Compound & Space group & Case & Functional & Remark & Result & experiment \\
\hline
NbW & R-3m & at a pressure of 12 GPa & LDA (VWN) & - & density of electronic states g(E) within roughly 0.2 eV on either side of the Fermi level 1.136 states/eV per atom & - \\
PtPd$_2$Ni & Pmm2 & - & PET-OMat-S (machine-learned potential) & - & mean atomic volume 14.4 Å³/atom & - \\
Au$_3$In$_3$N$_2$Sb$_2$ & P4mm & at a pressure of 2 GPa & RPBE & - & density of electronic states g(E) within roughly 0.2 eV on either side of the Fermi level 0.464 states/eV per atom & - \\
L12 Pt$_3$Fe & Pm-3m & - & DFT (PBE) & not the ground state & mean atomic volume 14.9 Å³/atom & volume 14.42 Å³/atom (diffraction) \\
In$_2$AlSb$_3$ & P3m1 & - & r2SCAN meta-GGA & - & polycrystalline shear modulus in the Voigt-Reuss-Hill approximation 25.38 GPa; polycrystalline Young's modulus (Hill) 64.71 GPa; second-order elastic constant C$_{11}$ 86.11 GPa; second-order elastic constant C$_{12}$ 30.95 GPa; second-order elastic constant C$_{13}$ 26.14 GPa & - \\
VPBr & - & sheet & DFT (PBE) & doubtful & vacuum work function 3.93 eV & - \\
HfZrSn2Se8 & - & sheet & revPBE & - & density of electronic states g(E) within roughly 0.2 eV on either side of the Fermi level 0.183 states/eV per atom & - \\
CsCl-type ruthenium monosilicide & Pm-3m & (001) biaxial strain, ε = +1% & PET-OMat-S (machine-learned potential) & - & strain energy 4.250 meV per atom; average in-plane stress (tensile positive) 5.333 GPa & - \\
Cd$_4$SSe$_2$Te & Pm & - & DFT (PBEsol) & - & lattice constant a 7.057 Å; lattice constant b 4.327 Å; c 7.495 Å; crystallographic density D$_x$ 5.568 g/cc; mean NN distance 2.600 Å; conventional unit cell angle β 90.12 ° & - \\
NiAs-type molybdenum mononitride & P6$_3$/mmc & uniaxially strained by -1.5% along [1-100] & LAK & - & density of electronic states g(E) within roughly 0.2 eV on either side of the Fermi level 0.463 states/eV per atom; mean Fermi speed 7.032 10⁵ m/s & - \\
β-cobalt aluminide & - & - & EAM (force field) & - & polycrystalline shear modulus in the Voigt-Reuss-Hill approximation 106.6 GPa; polycrystalline Young's modulus (Hill) 260.8 GPa; second-order elastic constant C$_{11}$ 261.7 GPa; second-order elastic constant C$_{12}$ 104.6 GPa; second-order elastic constant C$_{44}$ 130.8 GPa & Young's modulus 294 GPa (B2) \\
MgSnZn2O4 & P-42m & -0.8% uniaxial strain along [001] & DFT (PBE) & - & strain energy 0.167 meV per atom & - \\